Computed values

Q: What does MACE-MPA-0 (machine-learned potential) give for SbGa3N2AsP (space group Cm)?
A: The heat of formation is -0.02 eV per atom.

Task: estimate the PBE result for WIr3O8 (space group C2/m) (remark: doubtful: it includes the strain energy of another functional's geometry).
Answer: heat of formation -1.12 eV per atom

Q: What does PBE give for PbSi (space group Pm3̄m)?
A: The heat of formation is 0.59 eV per atom.

Task: estimate the TPSS result for In3As2P (space group P3m1) (remark: doubtful: it includes the strain energy of another functional's geometry).
Answer: heat of formation -0.19 eV per atom

Task: estimate the PBEsol result for CaPt5 (space group P6/mmm).
Answer: heat of formation -0.50 eV per atom

Task: estimate the MACE-MPA-0 (machine-learned potential) result for MnCoGa₂ (space group Fm3̄m).
Answer: heat of formation -0.18 eV per atom

As measured, TiCu (P4/nmm) has a formation enthalpy of -0.1153 eV/atom (calorimetry).
Task: estimate the LDA result for TiCu (space group P6̄m2).
Answer: heat of formation 0.09 eV per atom

Task: estimate the LDA result for CaFCl (space group P4/nmm).
Answer: heat of formation -3.48 eV per atom

Task: estimate the PBE+U result for Na₃BiFe₂O₆ (space group C2/m).
Answer: heat of formation -1.73 eV per atom

Task: estimate the PET-MAD-S 1.6 (machine-learned potential) result for ordered Ga₀.₆Al₀.₄Sb₀.₄As₀.₆ (space group Imm2).
Answer: heat of formation -0.39 eV per atom

Q: What does PET-OMat-S (machine-learned potential) give for Ti2TaNi6Pt3 (space group Pmm2)?
A: The heat of formation is -0.54 eV per atom.

Q: What does MACE-MPA-0 (machine-learned potential) give for ordered Sn₀.₅Si₀.₅O₂ (space group R3̄m)?
A: The heat of formation is -2.01 eV per atom.

Task: estimate the PBE+D3(BJ) result for MgCaCl₄ (space group P2/m).
Answer: heat of formation -2.24 eV per atom

Task: estimate the r²SCAN+rVV10 result for ZnC6 (space group P6/mmm).
Answer: heat of formation 0.17 eV per atom

Q: What does r2SCAN give for Sb2GaAs3 (space group I-4m2) (remark: doubtful: it includes the strain energy of another functional's geometry)?
A: The heat of formation is 0.12 eV per atom.

Task: estimate the PBEsol result for KScN₂I₂ (space group P4/mbm).
Answer: heat of formation -1.03 eV per atom